* YFe2B2 (space group I4/mmm): DFT (r2SCAN) volume 11.9 A^3/atom
* Rb3Ag (space group C2/m, no. 12): DFT (r2SCAN) E_form 0.04 eV/atom
* Ba3Al2Sb4 (space group Pnnm): DFT (r2SCAN) E_form -0.92 eV/atom
* W3Mo (space group Pm-3n): r2SCAN+rVV10 volume 16.0 A^3/atom
* LaAu3In2 (space group P63/mmc): DFT (r2SCAN) magnetic moment per atom 0.00 μ_B/atom
* rock-salt BaSe (space group Fm-3m): r2SCAN+rVV10 volume 36.1 A^3/atom; vs measured: volume = 35.94 Å³/atom (diffraction)
* Lu2TlC (space group P63/mmc): DFT (r2SCAN) ρ 11.20 g/cm³, signed distance to the hull of all other phases (positive above) -15 meV/atom, atomization energy per atom 5.15 eV/atom, total density of states (TDOS) at E_F 0.38 per eV per atom
* TiS3 (space group P2_1/m, no. 11): TASK TASK-calculated energy separation between the lowest direct gap and the fundamental gap 0.03 eV
* ordered Hf0.5Ti0.5O2 (space group I-4m2, no. 119): hybrid DFT (HSE06) calculated E_g (direct) 4.07 eV
* beta-Li3Sb: DFT (r2SCAN) volume 17.6 A^3/atom; vs measured: volume = 17.75 Å³/atom (diffraction)
* CrVO2(OH)2 (space group P2_1/c, no. 14): r2SCAN+rVV10 magnetic moment per atom 0.12 μ_B/atom
* (110) CaAs2O6 surface (space group C2/c, no. 15): DFT (r2SCAN) surface energy per unit area 0.51 J/m²